[SevenNet-0 (machine-learned potential)] Hf3TiN3 (R3m): V/N = 12.7 Å³/atom
[r2SCAN] Al2 W1 Zn1 (I-4m2, no. 119), external pressure of 10 GPa: V/N = 13.7 Å³/atom
[HSE06] Sc2Ti2BiSb (I4mm): V/N = 21.3 Å³/atom
[PET-OMat-S (machine-learned potential)] Rh1 Si1 V6 (Pm-3, no. 200): V/N = 13.3 Å³/atom
[HSE06] Au1 Hf2 Pd1 (Fm-3m, no. 225): V/N = 19.0 Å³/atom
[PBEsol] F6 Fr1 Os1 (R-3m, no. 166): V/N = 19.7 Å³/atom
[HISS+SOC] Cu2 Mg1 Se2 (P-3m1, no. 164): V/N = 18.0 Å³/atom
[r2SCAN] Cu3 Li1 Te4 Ti1 (P-43m, no. 215), (111) biaxial strain, ε = +4.5%: V/N = 26.3 Å³/atom
[HSE06] RbLiSe (P4/nmm): V/N = 26.6 Å³/atom
[r²SCAN+rVV10] As1 Ga4 P1 Sb2 (R3m, no. 160), external pressure of 6 GPa: V/N = 23.0 Å³/atom
[r2SCAN] C3 Si2 Ti1 (P3m1, no. 156), external pressure of 5 GPa: V/N = 11.0 Å³/atom
[MS-B86bl] CsCl-type CoZr (remark: not the ground state): V/N = 16.4 Å³/atom [measured: volume = 16.29 Å³/atom (diffraction)]
[r2SCAN] CsRbNa2ZrTiO6 (Amm2): V/N = 16.3 Å³/atom
[r2SCAN] Ag2 Mg1 Sn1 (P4/mmm, no. 123): V/N = 19.4 Å³/atom
[TPSS] NaBiTe2 (R-3m): V/N = 33.2 Å³/atom
[r2SCAN] Cd2 Mg1 S3 (P-3m1, no. 164), (0001) biaxial strain, ε = -0.5%: V/N = 19.3 Å³/atom
[PET-OMAD-S (machine-learned potential)] Br2 Cd1 Cl2 K2 (C2/m, no. 12): V/N = 29.9 Å³/atom
[PBEsol] Cu1 Ga2 Ta1 (P4/mmm, no. 123): V/N = 14.4 Å³/atom
[PBEsol] delafossite PtCoO2: V/N = 10.1 Å³/atom
[BLYP+D3(BJ)] Hg1 Mg5 O6 (Amm2, no. 38): V/N = 12.3 Å³/atom
[HSE06] Hg4MgZnSeTe5 (Cm): V/N = 32.8 Å³/atom
[HSE06] HfSc3Ni2 (Fmm2): V/N = 18.9 Å³/atom
[r2SCAN] BaIrF6 (R-3m): V/N = 14.7 Å³/atom [measured: BaIrF6 (R-3): volume = 14.38 Å³/atom (293 K, diffraction)]
[PET-OMat-S (machine-learned potential)] L10 NiPd: V/N = 13.2 Å³/atom